First-principles data

AM05 run on cubic lithium sulphide (remark: without LO-TO splitting) finished: highest-frequency Γ mode without LO–TO splitting = 375 cm-1 [measured: highest zone-centre phonon 373 cm⁻¹ (powder, Raman spectroscopy)]
PET-MAD-S 1.6 (machine-learned potential) run on BaSrCl₄ [P4/mmm, no. 123] (remark: without LO-TO splitting) finished: highest-frequency Γ mode without LO–TO splitting = 206 cm-1
PBE run on Rb3Cl2Br [P-3m1] (remark: without LO-TO splitting) finished: highest-frequency Γ mode without LO–TO splitting = 107 cm-1
SevenNet-l3i5 (machine-learned potential) run on BaCaTi₂O₆ [Pm, no. 6] (remark: doubtful; without LO-TO splitting) finished: highest-frequency Γ mode without LO–TO splitting = 765 cm-1
PET-OMat-S (machine-learned potential) run on HgAs₂O₆ [P-31m, no. 162], +2.25% biaxial strain in (0001), no Poisson relaxation (remark: without LO-TO splitting) finished: highest-frequency Γ mode without LO–TO splitting = 667 cm-1
GFN1-xTB (tight binding) run on hcp titanium, under biaxial strain of +2.4% in the (0001) plane (remark: without LO-TO splitting) finished: highest-frequency Γ mode without LO–TO splitting = 305 cm-1
LDA run on CoCdSb₂S₂ [Pm, no. 6] (remark: without LO-TO splitting) finished: highest-frequency Γ mode without LO–TO splitting = 307 cm-1
GFN1-xTB (tight binding) run on Ge₇Sn₅ [R3, no. 146] (remark: without LO-TO splitting) finished: highest-frequency Γ mode without LO–TO splitting = 259 cm-1
PBEsol run on cadmium(II) chloride (CdCl₂) [Pnnm, no. 58], cell parameters taken from CaCl₂ (remark: without LO-TO splitting) finished: highest-frequency Γ mode without LO–TO splitting = 240 cm-1
PET-MAD-S 1.6 (machine-learned potential) run on ZnPb [P-6m2] (remark: without LO-TO splitting) finished: highest-frequency Γ mode without LO–TO splitting = 135 cm-1
MACE-MPA-0 (machine-learned potential) run on BaSrNb₂O₆ [P4/mmm, no. 123] (remark: without LO-TO splitting) finished: highest-frequency Γ mode without LO–TO splitting = 557 cm-1
PET-OMat-S (machine-learned potential) run on WZ aluminum arsenide, cell parameters taken from GaAs (remark: without LO-TO splitting) finished: highest-frequency Γ mode without LO–TO splitting = 348 cm-1 [measured: unstrained AlAs (zinc blende, F-43m): highest zone-centre phonon 363 cm⁻¹ (Raman)]
PBE+D3(BJ) run on CuPt-ordered InGaP₂ [R3m, no. 160] (remark: without LO-TO splitting) finished: highest-frequency Γ mode without LO–TO splitting = 354 cm-1 [measured: InGaP2 (alloy, F-43m): highest zone-centre phonon 372 cm⁻¹ (infrared transmission)]
MACE-MPA-0+D3(BJ) (machine-learned potential) run on BaSrZr2O6 [Fm-3m], on the lattice of BaCaZr2O6 (remark: without LO-TO splitting) finished: highest-frequency Γ mode without LO–TO splitting = 818 cm-1
SevenNet-0 (machine-learned potential) run on CaLuAl4Ge4 [P2/m] (remark: without LO-TO splitting) finished: highest-frequency Γ mode without LO–TO splitting = 274 cm-1
GFN1-xTB (tight binding) run on In₅P₂As₃ [Imm2, no. 44] (remark: without LO-TO splitting) finished: highest-frequency Γ mode without LO–TO splitting = 341 cm-1
SevenNet-l3i5 (machine-learned potential) run on SnZn₃S₄ [Cmmm, no. 65] (remark: without LO-TO splitting) finished: highest-frequency Γ mode without LO–TO splitting = 257 cm-1
PBEsol run on gadolinium oxytelluride (Gd₂O₂Te) [I4/mmm, no. 139] (remark: without LO-TO splitting) finished: highest-frequency Γ mode without LO–TO splitting = 490 cm-1
PBEsol run on B20 cobalt monosilicide (remark: without LO-TO splitting) finished: highest-frequency Γ mode without LO–TO splitting = 441 cm-1 [measured: highest zone-centre phonon 420 cm⁻¹ (single crystal, infrared reflectivity)]
PBE run on PbSiC2 [P3m1], -1.5% biaxial strain in the (10-10) plane, other dimensions held (remark: without LO-TO splitting) finished: highest-frequency Γ mode without LO–TO splitting = 812 cm-1
LDA run on PtAs2 [C2/c], on the lattice of NiAs2 (remark: without LO-TO splitting) finished: highest-frequency Γ mode without LO–TO splitting = 364 cm-1
PBE run on hexagonal chromium disilicide, -2.25% biaxial strain in (0001), no Poisson relaxation (remark: without LO-TO splitting) finished: highest-frequency Γ mode without LO–TO splitting = 494 cm-1 [measured: CrSi2 (P6222): highest zone-centre phonon 456 cm⁻¹ (the highest Raman-active mode, at 295 K, by Raman spectroscopy, on a single crystal)]
PBEsol run on zirconium monocarbide (ZrC) [P6₃mc, no. 186] (remark: without LO-TO splitting) finished: highest-frequency Γ mode without LO–TO splitting = 656 cm-1
MACE-MPA-0 (machine-learned potential) run on In2GaAlO6 [Cm] (remark: without LO-TO splitting) finished: highest-frequency Γ mode without LO–TO splitting = 723 cm-1